Simulation summary

GFN1-xTB (tight binding) run on 4H-elemental silicon finished: incompressibility = 83 GPa [observed: Si (Fd-3m): bulk modulus 99 GPa (experimental reference value)]
PBEsol run on Al2YInN4 (P-42m) finished: incompressibility = 156 GPa
MACE-MPA-0 (machine-learned potential) run on Ti2Al3C4 (P63/mmc) finished: incompressibility = 219 GPa
PET-MAD-S 1.6 (machine-learned potential) run on Nb3CN2 (P-3m1) finished: incompressibility = 243 GPa
SevenNet-0 (machine-learned potential) run on MgZnSn2O6 (R3) finished: incompressibility = 143 GPa
PET-OMat-S (machine-learned potential) run on K2IBr (P4/mmm) finished: incompressibility = 12 GPa
PBE run on SnNaSb (P6_3mc) finished: incompressibility = 22 GPa
optB88-vdW run on 3R-silver gallate finished: incompressibility = 140 GPa [observed: bulk modulus 172 GPa (delafossite, powder, high-pressure X-ray diffraction)]
PET-OMat-S (machine-learned potential) run on Li2PdH4 (I4/mmm) finished: incompressibility = 32 GPa
r²SCAN run on SnSi2Ge3 (P3m1) finished: incompressibility = 71 GPa
PBE run on SnSi7 (Pm), on the lattice of GeSi7 finished: incompressibility = 101 GPa
PET-OMat-S (machine-learned potential) run on Ga2NiGd (Cmmm) finished: incompressibility = 88 GPa
SevenNet-0 (machine-learned potential) run on InAlYScO6 (R3) finished: incompressibility = 129 GPa
SevenNet-l3i5 (machine-learned potential) run on Cu2SiO3 (Cmc21) finished: incompressibility = 51 GPa
PBE run on TlCsF3 (Pm-3m) finished: incompressibility = 42 GPa
PBE run on ordered Ba0.5Sr0.5GeO3 (P4/mmm) finished: incompressibility = 147 GPa
r²SCAN run on elemental chromium (Im-3m) finished: incompressibility = 285 GPa [observed: bulk modulus 160.2 GPa]
PBEsol run on Ru3Sb (Pmmn) finished: incompressibility = 260 GPa
MACE-MPA-0 (machine-learned potential) run on hexagonal diamond (carbon) finished: incompressibility = 413 GPa [observed: C (diamond, Fd-3m): bulk modulus 442 GPa (isothermal)]
PBE run on TiNi austenite finished: incompressibility = 162 GPa [observed: bulk modulus 140 GPa (B2)]
PET-MAD-S 1.6 (machine-learned potential) run on PbHfGeSiO8 (P-1) finished: incompressibility = 221 GPa
rev-vdW-DF2 run on B2NP (P-6m2) finished: incompressibility = 93 GPa
SevenNet-l3i5 (machine-learned potential) run on ordered PbZnS0.5Se1.5 (Pm) finished: incompressibility = 41 GPa
PBE run on PdRu (P4/mmm), on the lattice of NiRu finished: incompressibility = 492 GPa
PBEsol run on ordered CdS0.25Se0.5Te0.25 (Pm) finished: incompressibility = 50 GPa
PBEsol run on ScLuO3 (P3m1) finished: incompressibility = 171 GPa
PBEsol run on In3AlAs3Bi (Amm2) finished: incompressibility = 51 GPa
PBEsol run on rock-salt gallium mononitride (Fm-3m) finished: incompressibility = 226 GPa [observed: bulk modulus 208 GPa (NaCl type, high-pressure phase, equation-of-state fit, high-pressure X-ray diffraction)]
MACE-MPA-0 (machine-learned potential) run on Y2STe2 (P-6m2) finished: incompressibility = 45 GPa
PBE run on Al2NP (Pmc2_1) finished: incompressibility = 122 GPa
PBE run on NbTiGe2Si2 (F222) finished: incompressibility = 141 GPa
PBEsol run on rock-salt InN (Fm-3m) finished: incompressibility = 178 GPa [observed: bulk modulus 163 GPa (rock-salt, high-pressure phase, zero-pressure value, energy-dispersive XRD)]